DFT results

- hexagonal NbVRuC (P-6m2, no. 187): r²SCAN resistivity at 300 K 60.0 μΩ cm
- cubic BaCuIn3 (Pm-3m, no. 221): HSE06 volume 28.4 Å³ per atom
- tetragonal strontium thioaluminate (SrAl2S4) (I422, no. 97), -1.6% biaxial strain in the (110) plane: r²SCAN volume 23.2 Å³ per atom
- Cu3AsSe4 (P-43m): HSE12 computed band gap 0.00 eV [experimental value: Cu3AsSe4 (I-42m): band gap = 0.88 eV (298 K)]
- monoclinic MgBi2F8 (C2/m, no. 12): r²SCAN+rVV10 volume 14.0 Å³ per atom
- orthorhombic calcium metagermanate perovskite, +1% uniaxial strain along [001]: PBEsol computed smallest direct gap 2.376 eV
- monoclinic Fe2Pt3Ni (C2/m, no. 12): PBEsol lowest optical phonon at the zone centre (negative if imaginary) 90.53 cm⁻¹
- tetragonal CsNaCdS2 (I-4m2, no. 119): HSE06 volume 28.5 Å³ per atom
- MgNbCo2 (P4/mmm): r²SCAN density of states within about 0.2 eV of the Fermi level 0.548 states/eV per atom, spin polarisation near the Fermi level 27.63 %, largest spin moment on one atom 1.105 μB
- tetragonal Rb2MgCl2Br2 (I4/mmm, no. 139): HISS computed band gap 6.26 eV
- rhombohedral CaTiN2 (R-3m, no. 166): LDA density of states within about 0.2 eV of the Fermi level 0.035 states/eV per atom
- rhombohedral Mg2Co3Ga (R-3m, no. 166), +2% biaxial strain in the (0001) plane, other dimensions held: r²SCAN+rVV10 density of states within about 0.2 eV of the Fermi level 0.362 states/eV per atom, spin polarisation near the Fermi level -23.01 %, largest spin moment on one atom 1.635 μB, energy relative to the unstrained cell 10.18 meV/atom, mean in-plane stress, positive in tension 5.513 GPa
- monoclinic dibismuth tetroxide (BiO2) (C2/c, no. 15), -0.8% uniaxial strain along [100]: PET-OMat-S (machine-learned potential) (remark: without LO-TO splitting) highest zone-center phonon frequency 630 cm⁻¹
- tetragonal ordered Rb0.5K0.5MgSb (P4mm, no. 99): MACE-MPA-0 (machine-learned potential) shear modulus (Hill average) 13.16 GPa, Young's modulus (Hill average) 32.90 GPa, elastic constant C11 47.69 GPa, elastic constant C12 9.66 GPa, elastic constant C13 13.47 GPa, elastic constant C33 31.10 GPa
- tetragonal Zr2AlSb3 (P-4m2, no. 115): PBEsol density of states within about 0.2 eV of the Fermi level 0.368 states/eV per atom, shear modulus (Hill average) 69.60 GPa, Young's modulus (Hill average) 169.8 GPa, elastic constant C11 176.8 GPa, elastic constant C12 68.84 GPa, elastic constant C13 56.96 GPa
- orthorhombic SnCdSe2 (Pmmn, no. 59): r²SCAN+rVV10 formation energy -0.45 eV per atom
- BaAl2B2O7 (R32): PBEsol computed band gap 2.52 eV [experimental value: optical gap = 6.19 eV]
- rhombohedral zirconium(IV) telluride (ZrTe2) (R-3m, no. 166), at 3 GPa: rVV10 (remark: without LO-TO splitting) highest zone-center phonon frequency 216 cm⁻¹
- rhombohedral barium silicofluoride (BaSiF6) (R-3m, no. 166), +2% uniaxial strain along [0001]: PET-MAD-S 1.6 (machine-learned potential) volume 13.2 Å³ per atom [experimental value: unstrained BaSiF6 (R-3m): volume = 13.08 Å³/atom (diffraction)]
- trigonal AlSiCN (P3m1, no. 156), -1.2% biaxial strain in the (0001) plane: vdW-DF-cx energy relative to the unstrained cell 4.991 meV/atom, mean in-plane stress, positive in tension -6.431 GPa
- tetragonal BaAg3Pb (I4mm, no. 107): WC volume 26.3 Å³ per atom
- TaHfRu6 (P4/mmm): HISS+SOC volume 14.5 Å³ per atom
- hexagonal CaMg3 (P63/mmc, no. 194): PET-OMAD-S (machine-learned potential) formation energy -0.06 eV per atom
- BaPtAuGe2 (I-4m2): PBEsol lowest optical phonon at the zone centre (negative if imaginary) -42.72 cm⁻¹